Q: What does GGA-PBEsol give for Ba2CaCu2Tl2O8 [I4/mmm] (at 8 GPa)?
A: The calculated bandgap energy is 0.00 eV.

Q: What does DD-RSH-CAM give for ordered Hf₀.₅Ti₀.₅O₂ [Cmmm]?
A: The calculated bandgap energy is 4.69 eV.
When Hf0.5Ti0.5O2 (orthorhombic, Pbcn) is measured, the optical gap is 3.42 eV (film, annealed, indirect allowed transition, XPS Hf:Ti 0.38:0.62, optical absorption).

Q: What does GW (G0W0@PBEsol) give for beta-Li₃O₄P ([100] axis strained uniaxially by -2%)?
A: The calculated bandgap energy is 8.96 eV.
In the lab, unstrained Li3O4P (Pnma) shows an optical gap of 8.16 eV (single crystal, 293 K, optical absorption edge at K = 100 cm-1).

Task: estimate the r²SCAN result for P₄Se₈Si [F4̄3m] (at the lattice parameters of V₄SiSe₈).
Answer: calculated bandgap energy 0.43 eV